Task: estimate the GGA-PBEsol result for tetragonal ordered W0.5Mo0.5O3 (space group P4mm, No. 99).
Answer: formation enthalpy -2.11 eV atom⁻¹

Q: What does GGA-PBEsol give for pyrochlore lutetium pyrogermanate?
A: The formation enthalpy is -2.68 eV atom⁻¹.

Task: estimate the GGA-PBEsol result for Cu2InGaO4 (space group C2/m).
Answer: formation enthalpy -1.26 eV atom⁻¹

Q: What does SevenNet-0 (machine-learned potential) give for rhombohedral LuAP (LuAlO3) (space group R3c, No. 161)?
A: The formation enthalpy is -3.35 eV atom⁻¹.

Q: What does GGA-PBEsol give for tetragonal tungsten trioxide (WO3) (space group P4/nmm, No. 129)?
A: The formation enthalpy is -2.21 eV atom⁻¹.
When WO3 (P21/c) is measured, the formation enthalpy is -842.9 kJ/mol, or -2.184 eV/atom.

Q: What does SCAN give for tetragonal ordered AuAl1.25Ga0.75 (space group P-42m, No. 111) (P-42m atomic arrangement with 42% mixed pairs) (remark: doubtful: it includes the strain energy of another functional's geometry)?
A: The formation enthalpy is -0.57 eV atom⁻¹.

Q: What does GGA-PBE give for AsPS4 (space group I-4)?
A: The formation enthalpy is -0.04 eV atom⁻¹.

Task: estimate the PBE+U result for hexagonal K3FeSi2O7 (space group P63/mmc, No. 194).
Answer: formation enthalpy -2.56 eV atom⁻¹